DFT results

(Ta<sub>x</sub>Ti<sub>1−x</sub>)<sub>2</sub>AlC (x = 0.75) in P6<sub>3</sub>/mmc, disordered solid solution | r2SCAN meta-GGA | atomic volume: 14.1 A^3/atom
Ru0.25Fe0.75Al6 in Cmcm, random alloy | r2SCAN meta-GGA | atomic volume: 14.9 A^3/atom
LaGdO<sub>2</sub>Br<sub>2</sub> in P4mm | r2SCAN+rVV10 | atomic volume: 20.6 A^3/atom
Ge<sub>x</sub>Cu<sub>1−x</sub>Se (x = 0.938) in Pnma, disordered solid solution | r2SCAN+rVV10 | atomic volume: 23.6 A^3/atom
Mo<sub>3</sub>Al<sub>8</sub> in C2/m | r2SCAN meta-GGA | atomic volume: 14.9 A^3/atom
GdTi<sub>x</sub>Mn<sub>1−x</sub>O<sub>3</sub> (x = 0.25) in Pnma, disordered solid solution | r2SCAN+U | atomic volume: 11.8 A^3/atom
(Ga<sub>x</sub>Al<sub>1−x</sub>)<sub>2</sub>O<sub>3</sub> (x = 0.104) in R-3c, disordered solid solution | r2SCAN meta-GGA | atomic volume: 8.6 A^3/atom
Hf<sub>x</sub>Co<sub>1−x</sub>Se<sub>2</sub> (x = 0.952) in P-3m1, disordered solid solution | r2SCAN+rVV10 | atomic volume: 24.8 A^3/atom
dolomite calcium magnesium carbonate in R-3 | r2SCAN meta-GGA | atomic volume: 10.6 A^3/atom; vs measured: volume = 10.69 Å³/atom (diffraction)
Ta<sub>x</sub>Nb<sub>1−x</sub>Te<sub>2</sub> (x = 0.238) in C2/m, disordered solid solution | r2SCAN+rVV10 | atomic volume: 26.7 A^3/atom
Mn<sub>x</sub>Sc<sub>1−x</sub>Pd (x = 0.75) in P4/mmm, disordered solid solution | r2SCAN meta-GGA | atomic volume: 15.5 A^3/atom
Ca<sub>5</sub>O<sub>4</sub>(OH)<sub>2</sub> in P-3m1 | r2SCAN+rVV10 | atomic volume: 12.6 A^3/atom
hollandite-type BaRu<sub>6</sub>O<sub>12</sub> | r2SCAN meta-GGA | atomic volume: 12.2 A^3/atom
Ba<sub>2</sub>Ir in C2/m | r2SCAN+rVV10 | atomic volume: 39.8 A^3/atom
Mn<sub>x</sub>Zr<sub>1−x</sub>Pt<sub>3</sub> (x = 0.25) in Pm-3m, disordered solid solution | r2SCAN meta-GGA | atomic volume: 16.0 A^3/atom
pentahydroborite (CaB<sub>2</sub>O(OH)<sub>6</sub>·2H<sub>2</sub>O) | r2SCAN+rVV10 | atomic volume: 7.7 A^3/atom; vs measured: volume = 8.07 Å³/atom (diffraction)
Ir<sub>5</sub>ZnIn<sub>2</sub>B<sub>2</sub> in P4/mbm | r2SCAN meta-GGA | atomic volume: 13.5 A^3/atom
Gd<sub>3</sub>Nb<sub>0.5</sub>Sb<sub>0.5</sub>O<sub>7</sub> in Cmcm, disordered solid solution | r2SCAN meta-GGA (remark: The cell didn't keep the structure that is given, since the atoms of one kind of site moved 0.18 Å together, so its values are those of a distorted form) | atomic volume: 13.7 A^3/atom
GaAlTeS in P3m1 | r2SCAN+rVV10 | atomic volume: 26.1 A^3/atom
(Fe<sub>x</sub>Cr<sub>1−x</sub>)<sub>2</sub>O<sub>3</sub> (x = 0.25) in R-3c, disordered solid solution | r2SCAN+U | atomic volume: 9.8 A^3/atom
Mg(V<sub>x</sub>Al<sub>1−x</sub>)<sub>2</sub>O<sub>4</sub> (x = 0.875) in I4<sub>1</sub>/a, disordered solid solution | r2SCAN+U | atomic volume: 10.5 A^3/atom
Ti<sub>2</sub>In<sub>0.75</sub>Al<sub>0.25</sub>N in P6<sub>3</sub>/mmc, disordered solid solution | r2SCAN meta-GGA | atomic volume: 14.0 A^3/atom
Ba<sub>6</sub>Mo<sub>3</sub>O<sub>14</sub> in P3 | r2SCAN+U | atomic volume: 18.3 A^3/atom
Ta<sub>2</sub>B<sub>0.5</sub>Co<sub>0.5</sub> in I4/mcm, disordered solid solution | r2SCAN meta-GGA | atomic volume: 14.5 A^3/atom